Computed values

Q: What does r²SCAN+rVV10 give for TlAgCd2As2Se6 (space group I-42m)?
A: The energy of formation is -0.37 eV/atom.

Task: estimate the HSE06+D3 result for Au4InSb4P8F47 (space group P1).
Answer: calculated band gap 2.94 eV

Task: estimate the r²SCAN result for SrLa3Sc2Ir2O12 (space group P1).
Answer: density 7.56 g/cm³, energy above competing phases 13 meV/atom, cohesive energy 6.45 eV/atom and states at Fermi level 0.25 per eV per atom

Q: What does r²SCAN+U give for CaV2O4 (space group Fddd)?
A: The volume is 12.0 Å³/atom.
In the lab, CaV2O4 (Pnma) shows a volume of 10.54 Å³/atom (diffraction).

Task: estimate the r²SCAN+U result for Y2MnV2Si3O12 (space group I4_1/acd).
Answer: energy of formation -3.09 eV/atom

Task: estimate the r²SCAN+rVV10 result for selenium disulfide (space group C2).
Answer: volume 25.4 Å³/atom

Q: What does r²SCAN give for KBaTa2Si6O18 (space group P312)?
A: The calculated least direct gap is 0.43 eV.

Task: estimate the HSE06 result for ZnRh4O8 (space group Imm2) (remark: the magnetic order is undecided).
Answer: net moment 0.15 μB/atom

Task: estimate the HSE06, as a correction to r²SCAN result for the Cs6Rb8Si4Te3F24 (0001) surface (space group R-3m) (remark: about 0.6 eV more on a face of like energy).
Answer: ionisation energy by HSE06 at the most stable face 3.15 eV and electron affinity by HSE06 0.21 eV

Q: What does r²SCAN give for RuB (space group Pmma)?
A: The energy of formation is -0.11 eV/atom.

Q: What does r²SCAN give for the SrCoAl2 (010) surface (space group Cmcm)?
A: The surface energy is 0.75 J/m2.

Q: What does r²SCAN+rVV10 give for the K2Y2Se3 (0001) surface (space group R-3m)?
A: The surface energy is 0.25 J/m2.

Task: estimate the DD-RSH-CAM with spin-orbit coupling result for LaSiBO5 (space group P31).
Answer: calculated band gap 9.17 eV

Q: What does r²SCAN+rVV10 give for the CdZn2Se3 (010) surface (space group Cc)?
A: The ionization energy is 5.93 eV.

Q: What does HSE06 give for CeTh3O8 (space group Pm-3m)?
A: The calculated least direct gap is 3.53 eV.

Task: estimate the HSE06 result for YTiO2N (space group P2_12_12_1).
Answer: calculated least direct gap 2.96 eV and calculated band gap with spin-orbit coupling 2.96 eV

Task: estimate the r²SCAN result for ZrNiIr (space group P6_3/mmc).
Answer: energy of formation -0.71 eV/atom

Task: estimate the PBEsol ΔSCF, scaled to measurement result for GdLu2Al5O12 (space group I4_122).
Answer: estimated energy of Ce³⁺'s lowest 4f-5d absorption 2.60 eV

Q: What does PBEsol give for CsPtCu5P2 (space group P4/mmm)?
A: The energy of formation is -0.22 eV/atom.

Task: estimate the HSE06 result for Ca2C3H3IBr3 (space group P-3).
Answer: calculated band gap 2.92 eV

Q: What does r²SCAN+rVV10 give for Li2TiAs2 (space group P-3m1)?
A: The net moment is 0.00 μB/atom.

Q: What does r²SCAN+rVV10 give for GdIn7Se20 (space group P1)?
A: The bulk modulus is 17 GPa.

Q: What does r²SCAN+rVV10 give for Rh4Zr3Te4 (space group P-43m)?
A: The volume is 22.4 Å³/atom.

Q: What does r²SCAN+D4 give for Sc2HfC2Bi2 (space group R-3m)?
A: The net moment is 0.00 μB/atom.